{"compound": "AuGaO2", "space_group": "#194", "method": "DFT-PBEsol", "elastic constant C33 [GPa]": 458.9, "elastic constant C44 [GPa]": 28.56, "Poisson's ratio (Hill average)": 0.349, "longitudinal speed of sound in a polycrystal [km/s]": 4.944, "transverse speed of sound in a polycrystal [km/s]": 2.378, "elastic Debye temperature [K]": 347.9}
{"compound": "BaPd2P2", "space_group": "#139", "method": "DFT (LDA)", "elastic constant C33 [GPa]": 169.8, "elastic constant C44 [GPa]": 68.30, "Poisson's ratio (Hill average)": 0.298, "longitudinal speed of sound in a polycrystal [km/s]": 4.937, "transverse speed of sound in a polycrystal [km/s]": 2.649, "elastic Debye temperature [K]": 335.8}
{"compound": "A-type Y2O3", "space_group": "P-3m1", "lab value": "Y2O3 (Ia-3): Poisson's ratio 0.299 (polycrystal, 293 K), longitudinal speed of sound 6.876 km/s (polycrystal, 99.99% dense, ultrasonic pulse-echo), transverse speed of sound 3.67 km/s (polycrystal, 99.99% dense, ultrasonic pulse-echo); Y2O3 (cubic, Ia-3): Debye temperature 465 K (single crystal)", "method": "DFT-PBEsol", "elastic constant C33 [GPa]": 182.4, "elastic constant C44 [GPa]": 87.56, "Poisson's ratio (Hill average)": 0.347, "longitudinal speed of sound in a polycrystal [km/s]": 6.233, "transverse speed of sound in a polycrystal [km/s]": 3.014, "elastic Debye temperature [K]": 426.2}
{"compound": "HfNbCN", "space_group": "I41md", "method": "DFT-PBEsol", "elastic constant C33 [GPa]": 594.7, "elastic constant C44 [GPa]": 148.8, "Poisson's ratio (Hill average)": 0.231, "longitudinal speed of sound in a polycrystal [km/s]": 7.032, "transverse speed of sound in a polycrystal [km/s]": 4.160, "elastic Debye temperature [K]": 611.5}
{"compound": "ScInN2", "space_group": "#115", "system": "(001)-plane biaxial strain: -2%", "method": "DFT-PBEsol", "elastic constant C33 [GPa]": 196.1, "elastic constant C44 [GPa]": 56.77, "energy relative to the unstrained cell [meV/atom]": 5.253, "mean in-plane stress, positive in tension [GPa]": -2.826, "Poisson's ratio (Hill average)": 0.376, "longitudinal speed of sound in a polycrystal [km/s]": 6.169}
{"compound": "NiCuAl3", "space_group": "#156", "method": "DFT-PBEsol", "elastic constant C33 [GPa]": 294.2, "elastic constant C44 [GPa]": 87.04, "Drude plasma energy (mean over directions) [eV]": 5.679, "Drude plasma energy (in the basal plane) [eV]": 5.976, "Drude plasma energy (along c) [eV]": 5.034, "resistivity times mean free path, ρλ (mean over directions) [10⁻¹⁶ Ω m²]": 14.32}
{"compound": "GaBAs2", "space_group": "#115", "method": "DFT-PBEsol", "elastic constant C33 [GPa]": 177.5, "elastic constant C44 [GPa]": 74.17, "Poisson's ratio (Hill average)": 0.225, "Vickers hardness (empirical estimate) [GPa]": 9.873, "longitudinal speed of sound in a polycrystal [km/s]": 5.860, "transverse speed of sound in a polycrystal [km/s]": 3.490}
{"compound": "B2NP", "space_group": "#115", "system": "uniaxially strained by +1.5% along [001]", "method": "DFT-PBEsol", "elastic constant C33 [GPa]": 502.4, "elastic constant C44 [GPa]": 240.1, "energy relative to the unstrained cell [meV/atom]": 2.708, "uniaxial stress, positive in tension [GPa]": 6.836, "Poisson's ratio (Hill average)": 0.141, "longitudinal speed of sound in a polycrystal [km/s]": 12.60}
{"compound": "wurtzite CdSe", "space_group": "#186", "lab value": "C33 84.5 GPa (at room temperature, on a single crystal), C44 13 GPa (hexagonal, 298 K, ultrasound), Poisson's ratio 0.37, longitudinal speed of sound 3.68 km/s (polycrystal, 295 K, ultrasonic pulse-echo), transverse speed of sound 1.54 km/s (300 K), Debye temperature 180 K", "method": "DFT-PBEsol", "elastic constant C33 [GPa]": 82.20, "elastic constant C44 [GPa]": 12.71, "Poisson's ratio (Hill average)": 0.370, "longitudinal speed of sound in a polycrystal [km/s]": 3.575, "transverse speed of sound in a polycrystal [km/s]": 1.623, "elastic Debye temperature [K]": 178.9}
{"compound": "Co2HfSi2", "space_group": "#139", "method": "DFT-PBEsol", "elastic constant C33 [GPa]": 356.5, "elastic constant C44 [GPa]": 120.6, "Poisson's ratio (Hill average)": 0.266, "longitudinal speed of sound in a polycrystal [km/s]": 6.309, "transverse speed of sound in a polycrystal [km/s]": 3.562, "elastic Debye temperature [K]": 502.3}
{"compound": "HfTa2C3", "space_group": "#139", "method": "DFT-PBEsol", "elastic constant C33 [GPa]": 715.3, "elastic constant C44 [GPa]": 188.3, "Poisson's ratio (Hill average)": 0.213, "longitudinal speed of sound in a polycrystal [km/s]": 6.598, "transverse speed of sound in a polycrystal [km/s]": 3.985, "elastic Debye temperature [K]": 584.0}
{"compound": "chalcopyrite LiInTe2", "method": "DFT-PBEsol", "elastic constant C33 [GPa]": 38.34, "elastic constant C44 [GPa]": 14.91, "Poisson's ratio (Hill average)": 0.325, "longitudinal speed of sound in a polycrystal [km/s]": 2.873, "transverse speed of sound in a polycrystal [km/s]": 1.463, "elastic Debye temperature [K]": 153.1}
{"compound": "Ru5Ir", "space_group": "R32", "method": "DFT-PBEsol", "elastic constant C33 [GPa]": 719.8, "elastic constant C44 [GPa]": 197.2, "Drude plasma energy (mean over directions) [eV]": 7.979, "Drude plasma energy (in the basal plane) [eV]": 7.667, "Drude plasma energy (along c) [eV]": 8.571, "resistivity times mean free path, ρλ (mean over directions) [10⁻¹⁶ Ω m²]": 5.233}
{"compound": "PtS", "space_group": "P42/mmc", "system": "-2.25% uniaxial strain along [001]", "method": "DFT-PBEsol", "elastic constant C33 [GPa]": 332.3, "elastic constant C44 [GPa]": 20.55, "energy relative to the unstrained cell [meV/atom]": 5.537, "uniaxial stress, positive in tension [GPa]": -4.196, "Poisson's ratio (Hill average)": 0.406, "longitudinal speed of sound in a polycrystal [km/s]": 4.370}
{"compound": "stishovite (SiO2)", "lab value": "C33 776 GPa (stishovite (rutile structure), 298 K), C44 252 GPa (stishovite (rutile structure), 298 K), Poisson's ratio 0.204 (ultrasonic sound velocities), longitudinal speed of sound 11.78 km/s (stishovite, polycrystal, 298 K, ultrasonic interferometry), transverse speed of sound 7.405 km/s (stishovite, single crystal, 298 K, Hill average from single-crystal constants, Brillouin scattering)", "method": "DFT-PBEsol", "elastic constant C33 [GPa]": 715.5, "elastic constant C44 [GPa]": 239.4, "highest zone-centre vibration of the computed cell [cm⁻¹]": 926.4, "Poisson's ratio (Hill average)": 0.210, "longitudinal speed of sound in a polycrystal [km/s]": 11.63, "transverse speed of sound in a polycrystal [km/s]": 7.043}
{"compound": "CdZnS2", "space_group": "P3m1", "method": "DFT-PBEsol", "elastic constant C33 [GPa]": 127.5, "elastic constant C44 [GPa]": 20.03, "Poisson's ratio (Hill average)": 0.345, "longitudinal speed of sound in a polycrystal [km/s]": 4.641, "transverse speed of sound in a polycrystal [km/s]": 2.260, "elastic Debye temperature [K]": 270.1}